With HSE06 hybrid DFT, we obtain for PbGe3 (space group Cmcm, orthorhombic) a calculated band gap of 0.00 eV.
Calculations on RbKNaBi (space group F-43m) with DFT-LDA yield a calculated band gap of 0.29 eV.
Calculations on Ba2ScTaO6 (space group I4/m, tetragonal) (lattice fixed to that of Sr2ScTaO6) with PBEsol0+SOC yield a calculated band gap of 5.39 eV. Experiment gives unstrained Ba2ScTaO6 (Fm-3m) a band gap of 4.66 eV (powder, diffuse reflectance).
With sX-LDA, we obtain for PbSe2 (space group I4/mcm, tetragonal) (uniaxially strained by +1.5% along [100]) an energy relative to the unstrained cell of 0.567 meV/atom and a uniaxial stress, positive in tension of 0.495 GPa.